[r2SCAN-L] neodymium oxysulfide [#164]: total magnetic moment per atom = 1.2 μB per atom
[PBEsol] Zn₃HgCd₄Se₈ [#8], neutral v_Cd (site 4 of 4), 32-atom supercell, referenced to the pure elements: formation energy = 2.9 eV
[PBEsol] GaCuLaCa (110) surface [#216], film 7.7 angstroms in thickness: mean density of states in a window of roughly ±0.2 eV centred on E_F = 0.722 states/eV per atom
[mBEEF] Sn₂TiS₂Se₄ [#12], 2D sheet, 2-layer slab: conduction band minimum below the vacuum level = 5.9 eV
[r2SCAN] In₂AgSbTe₂ (010) surface [#36], film 11.8 angstroms in thickness: ionization potential = 5.0 eV
[r2SCAN] L12 Rh₃Ti: unit-cell parameter a = 3.820 Å, density = 10.62 g/cm³, mean nearest-neighbour distance = 2.701 Å, shortest interatomic distance = 2.701 Å [lab value: a = 3.822 Å (diffraction), density 10.51 g/cm³]
[HSE06] Pb₄Mg₃S₃Se₄ [#160], neutral Pb_Mg (site 3 of 3), 42-atom supercell, referenced to the pure elements (remark: doubtful: it includes the strain energy of another functional's geometry): formation energy = 1.7 eV
[r2SCAN] Ga₆Cu₈Ni [#148]: volume = 14 Å³ per atom
[PBEsol] Zr₃N₂ (0001) surface [#167], film 5.2 angstroms in thickness: mean density of states in a window of roughly ±0.2 eV centred on E_F = 1.076 states/eV per atom
[rev-vdW-DF2] alpha-tellurium dioxide, Y_Te, sublattice concentration 1/8 (remark: doubtful: it includes the strain energy of another functional's geometry): energy of substitution = -6.3 eV
[WC] Ni₂NbTaSi₂ [#31]: mean density of states in a window of roughly ±0.4 eV centred on E_F = 0.592 states/eV per atom
[r2SCAN+D3(BJ)-ATM] Zn₂Cd₂MgSe₅ [#160]: calculated VBM–CBM gap = 1.4 eV